DFT results

Mg2O8Ti3 [#31] by DD-r²SCANH → computed band gap 5.25 eV
BeTe2Zn [#122] by HSE06 → computed band gap 2.77 eV
NaAgIn2O4 [P63/mmc] by HSE06 → computed band gap 2.11 eV
Gd2O7Te2 [#227] by HSE06 → computed band gap 2.05 eV
β-B2O3 [#36] by HSE06 → computed band gap 10.76 eV [experiment: B2O3 (amorphous): optical gap = 7.2 eV (UV absorption edge)]
BaCdO2 [Pnma] by HSE06 → computed band gap 2.34 eV
Ac3Al4LaO12 [#123] by HSE06 → computed band gap 5.42 eV
MgPtAs6 [R-3] by r²SCAN → computed band gap 0.00 eV
gamma-FeHO2 [#36] by r²SCAN+U+rVV10 → computed band gap 2.30 eV
AgO2Y [#166] by r²SCANh → computed band gap 3.64 eV
LiCaAlF6 [P-31c] by DD-r²SCANH → computed band gap 14.29 eV [experiment: optical gap = 11.07 eV (VUV absorption edge at 112 nm)]
C2CdN4Zn [#24] by HSE06 → computed band gap 4.13 eV
N8Th6Y3 [#162] by r²SCAN → computed band gap 0.00 eV
C2CaN5Si4Ta [#36] by HSE06 → computed band gap 2.22 eV
Na2BiNbO6 [P21/c] by HSE06 → computed band gap 2.71 eV
In2O12W3 [#6] by HSE06 → computed band gap 5.77 eV
Al2BiMgSbTe [#156] by HSE06 → computed band gap 1.20 eV
CoCuHf2Sn2 [#122] by HSE06 → computed band gap 0.43 eV
CaCo4Hf4NiSb6Ti [#156] by HSE06 (remark: without spin-orbit coupling) → computed band gap 0.09 eV
As2O6Pb [#162] by DD-r²SCANH with spin-orbit coupling → computed band gap 4.62 eV
InGa4Al5Sb8As2 [P2] by r²SCANh → computed band gap 1.58 eV
AlBe2F7 [#149] by r²SCAN → computed band gap 9.15 eV
Li2Sn2Te3 [R-3m] by HSE06 → computed band gap 0.70 eV
K3NaO [#221] by HSE06 → computed band gap 0.07 eV